{"compound": "Ti2Ag", "space_group": "#139", "method": "SCAN", "volume [Å³/atom]": 16.9}
{"compound": "ZrCl4", "space_group": "I-42m", "system": "at 2 GPa", "method": "rVV10", "volume [Å³/atom]": 26.7, "experiment": "ZrCl4 (P2/c) at ambient pressure: volume = 27.82 Å³/atom (diffraction)"}